Crystal, Symmetry, Case, Method, Remark, Result, measured
magnesium zinc chloride MgZnCl₄, No. 12, "biaxial ε_∥ = +3.6%, (100) plane", DFT-LDA, -, theoretical E_g 3.7 eV, -
FeMnPtNi intermetallic, No. 47, -, DFT (PBEsol), not the ground state, density 12.47 g/cm^3; mean nearest-neighbor separation 2.566 Å; a-axis lattice constant 3.628 Å; length of lattice vector b 3.630 Å; cell length c 3.686 Å; mean bond length between the Mn site and its 12 nearest neighbours 2.580 Å, -
TlSbO2, P4mm, "-2.25% biaxial strain in the (001) plane, other dimensions held", HSE06@PBE, -, theoretical minimum direct band gap 2.716 eV, -
Ga₂AlPAs₂, No. 119, "+3% (001) biaxial strain, out-of-plane dimension fixed", DFT (PBE), doubtful, total (electronic + ionic) dielectric constant 16, -
Y2CdP2Br2, R3m, -, AM05, doubtful: it includes the strain energy of another functional's geometry, ΔE_f -1.1 eV per atom, -
TiO2, P3121, -1.5% uniaxial strain along [0001], GFN1-xTB (tight binding), -, mean atomic volume 17 Å3/atom, unstrained TiO2 (P42/mnm): volume = 10.39 Å³/atom (diffraction)
PbCdS2, P3m1, at 3 GPa, DFT (PBEsol), -, mean atomic volume 27 Å3/atom, -
Cd₃Hg₃S₅Se, No. 156, "biaxial ε_∥ = -3%, (0001) plane", Stillinger-Weber (force field), -, mean atomic volume 24 Å3/atom, -
lithium lanthanum ruthenium oxide LiLa₂RuO₆, No. 14, "-2.25% (010) biaxial strain, out-of-plane dimension fixed", PBE+rVV10L, -, magnetic moment per atom 0.3 μB/atom, -
Co, Im-3m, -, DFT (PBE), -, mean atomic volume 11 Å3/atom, Co (Fm-3m): volume = 11.13 Å³/atom (diffraction)
CdZnSeTe, No. 156, keeping the MgZnSeTe lattice, HSE06@PBE, -, theoretical E_g 1.7 eV, -
TaNbCo₄ intermetallic, No. 216, NM calculation, rSCAN, -, electronic density of states near the Fermi level (within about 0.2 eV) 1.428 states/eV per atom, -
molybdenum manganese silicide MoMn₂Si, No. 225, -, PET-OMat-S (machine-learned potential), -, longitudinal wave speed c_L in a polycrystal 7.077 km/s; shear sound speed (polycrystalline) 3.604 km/s; elastic Debye temperature θ_D 524.1 K, -
Gd₂O₂Se, No. 139, -, MACE-MPA-0+D3(BJ) (machine-learned potential), without LO-TO splitting, highest optical phonon frequency at Γ 512 cm-1, -
molybdenum iron boride MoFe₂B₄, No. 71, uniaxial strain ∥ [001]: -0.75%, LDA (VWN), -, theoretical E_g 0.0 eV, -
gallium arsenide GaAs, No. 194, -, PET-OMAD-S (machine-learned potential), -, mean atomic volume 19 Å3/atom, GaAs (F-43m): volume = 22.59 Å³/atom (diffraction)
gallium aluminum arsenide Ga₂AlAs₃, No. 44, -, GFN1-xTB (tight binding), -, mean atomic volume 23 Å3/atom, -
CaIn2Sn, P4/mmm, -, PET-OMAD-S (machine-learned potential), -, ΔE_f -0.4 eV per atom, -
lead zirconium ruthenium oxide Pb₂ZrRuO₆, No. 12, -, WC, -, magnetic moment per atom 0.2 μB/atom, -
sodium indium fluoride Na₃InF₆, No. 225, pressurized to 10 GPa, optB86b-vdW, -, theoretical minimum direct band gap 5.333 eV, -
Cd2SSe, P4/mmm, at 4 GPa, DFT (PBEsol), -, electronic density of states near the Fermi level (within about 0.2 eV) 0.116 states/eV per atom, -
AlBN₂, No. 187, pressurized to 8 GPa, GLLB-SC, -, theoretical minimum direct band gap 4.477 eV, -
titanium ruthenium oxide TiRuO₃, No. 161, "-3% (0001) biaxial strain, out-of-plane dimension fixed", MACE-MPA-0 (machine-learned potential), -, total energy per atom referenced to zero strain 30.03 meV atom⁻¹; mean in-plane stress σ_∥ (positive = tensile) -16.98 GPa, -
lanthanum yttrium vanadium oxide LaYV₂O₆, No. 164, -, DFT (PBEsol), -, mean atomic volume 13 Å3/atom, -